Within HSE06, TiCu (space group Pmma) (remark: doubtful: it relaxed to a cell whose proportions differ from the given one's by over 8%; without LO-TO splitting) is found to have a highest phonon wavenumber at q = 0 (without LO–TO splitting) of 238 cm-1.
Within PBEsol, Mg₂LaTaO₆ (space group C2/m) is found to have a ΘD (elastic) of 383.8 K.
Hf₂InN (space group P6₃/mmc) ((11-20) in-plane biaxial strain of +1%) was studied in HSE06, where its calculated E_gap equals 0.0 eV.
Within r2SCAN+SOC, ZnIr2Sn2 (space group P-3m1) (on the lattice of MgIr2Sn2) is found to have a D(E) averaged from about 0.2 eV below to about 0.2 eV above EF of 0.448 states/eV per atom.
LaAgNiZn (space group R3m) (on the lattice of LaRhNiZn) was studied in LDA, where its D(E) averaged from about 0.2 eV below to about 0.2 eV above EF equals 0.594 states/eV per atom and its average vF equals 4.311 10⁵ m/s.
Within LDA, Rh₅Zn (space group P4/mmm) is found to have an atomic volume of 13 Å³ per atom.
Within BEEF-vdW, CaAg2InS4 (space group I-42m) is found to have an atomic volume of 23 Å³ per atom.
Within rVV10, Li₂TeIBr₅ (space group Cm) (ε_[100] = +2%, uniaxial) is found to have a calculated lowest direct band-gap energy E_dir of 1.748 eV.
GaIn₄P₂As₃ (space group Imm2) ((001) in-plane biaxial strain of +3%) was studied in SOGGA11, where its lowest zone-center optical phonon frequency (negative if imaginary) equals -46.15 cm-1.
L10 CoPt was studied in PBEsol, where its net magnetic moment μ equals 1.1 μB per atom. In experiments on it, the net moment is 1.2 μB/atom.
CdMnP (space group P4/nmm) was studied in r²SCAN (remark: without LO-TO splitting), where its highest phonon wavenumber at q = 0 (without LO–TO splitting) equals 293 cm-1.
Within GFN1-xTB (tight binding), AlB₄N₃P₂ (space group Imm2) is found to have an atomic volume of 10 Å³ per atom.
Within r2SCAN+D3(BJ), GaH3 (space group Immm) is found to have a formation enthalpy of 0.3 eV atom⁻¹.
Within HSE06, LiScRhAs (space group F-43m) is found to have an electron effective mass m* of 0.37 m₀.
Within rev-vdW-DF2, Nb₂SeS₃ (space group P-3m1) (remark: doubtful: it includes the strain energy of another functional's geometry) is found to have a formation enthalpy of -1.1 eV atom⁻¹.
AgCuO₂ (space group Pmmm) was studied in LDA, where its formation enthalpy equals -0.6 eV atom⁻¹.
Ba₂SiAl (space group R3m) was studied in HISS (remark: doubtful: the cell's symmetry or starting geometry may have kept it from a lower structure), where its D(E) averaged from about 0.2 eV below to about 0.2 eV above EF equals 0.871 states/eV per atom and its average vF equals 3.880 10⁵ m/s.
Cs₂KAc₃Te₆ (space group C2/m) was studied in HSE06, where its calculated E_gap equals 2.6 eV.
Within HSE06, MgCdSi₂P₄ (space group I-4) ((001) in-plane biaxial strain of +1.2%) is found to have a lowest zone-center optical phonon frequency (negative if imaginary) of 93.30 cm-1.
Within PBEsol, scheelite-type calcium molybdate (space group I4₁/a) (+2% [001] uniaxial strain, lateral dimensions fixed) is found to have a static εr of 12. Measurements on unstrained CaMoO4 (I41/a) find a static permittivity of 10.79.
Within r²SCAN, Sr₂TlTaO₆ (space group Fm-3m) is found to have a formation enthalpy of -2.6 eV atom⁻¹.
Within LDA, LaPtCu4 (space group F-43m) is found to have a D(E) averaged from about 0.2 eV below to about 0.2 eV above EF of 0.502 states/eV per atom.
Within r²SCAN, Y₃PtAl₃Sn₂ (space group P-62m) is found to have a formation enthalpy of -0.9 eV atom⁻¹.
PbFe₂I₆ (space group C2/m) was studied in rVV10, where its lowest zone-center optical phonon frequency (negative if imaginary) equals 26.77 cm-1.
Within optB88-vdW, BaPdPt₂O₆ (space group Cmmm) is found to have an atomic volume of 13 Å³ per atom.
ScZrSnC (space group P-3m1) was studied in LDA, where its calculated E_gap equals 0.0 eV.
CsIrTe₂ (space group R-3m) (ε_[0001] = +1.5%, uniaxial) was studied in r2SCAN+D3(BJ)-ATM, where its strain energy per atom equals 1.092 meV atom⁻¹ and its tension-positive uniaxial stress equals 0.763 GPa.
Within r²SCAN, Sr2AuBiO6 (space group C2/m) (+1.6% biaxial strain in the (010) plane) is found to have a lowest zone-center optical phonon frequency (negative if imaginary) of 82.32 cm-1, a mean electronic dielectric constant ε∞ of 4.953 and an orientationally averaged refractive index in the long-wavelength limit of 2.226.
Within GFN1-xTB (tight binding), W₃SSe₅ (space group P3m1) (constrained to the Zr₃SSe₅ lattice) (remark: doubtful: it relaxed to a cell whose proportions differ from the given one's by over 8%) is found to have a D(E) averaged from about 0.2 eV below to about 0.2 eV above EF of 1.530 states/eV per atom.
Within mBEEF, Zr₂PdSi₂ (space group Immm) is found to have a D(E) averaged from about 0.2 eV below to about 0.2 eV above EF of 0.575 states/eV per atom.
Within vdW-DF-C09, LiRuF₆ (space group P312) ((11-20) in-plane biaxial strain of +1%) is found to have a net magnetic moment μ of 0.4 μB per atom.
Within r2SCAN+rVV10, CdBe3STe3 (space group R3m) is found to have a calculated E_gap of 2.0 eV.